K3SiO3(NH2) (P-1) by r2SCAN meta-GGA => volume 14.1 Å3/atom
AgCuCdSnSe4 (I-4) by r2SCAN+rVV10 => volume 25.8 Å3/atom
In3CrO6 (Ia-3) by r2SCAN meta-GGA => volume 12.3 Å3/atom
AgZn2O(BO3) (P2_1/c) by r2SCAN+rVV10 => volume 13.6 Å3/atom
Ca2HfO4 (Pbca) by r2SCAN meta-GGA => volume 13.7 Å3/atom
AuMo7Se16 (P1) by r2SCAN+rVV10 => volume 21.2 Å3/atom
CsK15Bi8Cl40 (P1) by HSEsol => volume 27.3 Å3/atom
CsLuCdTe3 (Cmcm) by HSE06 hybrid DFT => volume 37.9 Å3/atom [expt.: volume 36.40 Å³/atom (293 K, diffraction)]